Calculated properties

Au2SnBi intermetallic (P-6m2), (11-20) surface, 4.5 Å slab by PBEsol → work function 4.12 eV
scandium indium nitride (Sc2InN3) (P4/nmm), (001) surface, 13.6 Å slab by r²SCAN → surface energy per unit area 0.96 J/m²
(100)-oriented UCuPO surface (P4/nmm), 7.4 Å slab by r²SCAN (remark: doubtful: it includes the strain energy of another functional's geometry) → surface energy per unit area 1.17 J/m²
MgZn2SSe2 (I-4m2), (100) surface, 7.9 Å film by PBEsol → surface energy per unit area 0.44 J/m²
magnesium yttrium carbide (Mg2Y6C) (C2/m), (001) surface, 5.7 Å slab by PBEsol → surface energy per unit area 0.99 J/m²
(10-11)-oriented hexagonal Gd2O2S surface (P-3m1), 8.9 Å slab by PBEsol → computed VBM–CBM gap 0.39 eV [observed: bulk Gd2O2S (P-3m1): optical gap = 4.6 eV (roughly, at an unstated temperature)]
zirconium nitride (Zr8N7) (C2/m) by PBEsol → DOS within ~0.4 eV of EF 0.315 states/eV per atom
Hf3ZrC2N2 (C2/m), neutral hafnium monovacancy (next to 2 C and 4 N), 32-atom simulation cell, with respect to the elemental phases by r2SCAN+D3(BJ) (remark: doubtful: it includes the strain energy of another functional's geometry) → E_f 4.58 eV
magnesium bismuth fluoride (MgBi2F12) (P-1) by PBEsol+D3 → computed maximum gap around the Fermi energy 5.104 eV, computed E_LUMO − E_HOMO 2.636 eV
lanthanum yttrium aluminum carbide (LaY2AlC) (P2/m), zirconium substituting for lanthanum, 1/6 substitution by MACE-MPA-0 (machine-learned potential) → substitution energy E_sub -0.42 eV
Mg3ZnO4 (P-43m), neutral Zn vacancy, 32-atom cell, from the pure elements by MACE-MPA-0+D3(BJ) (machine-learned potential) → E_f 4.92 eV
BaMn2Ge2 (I4/mmm), (100) surface, 6.0 Å film by PBEsol → magnetic moment per atom 0.86 μB per atom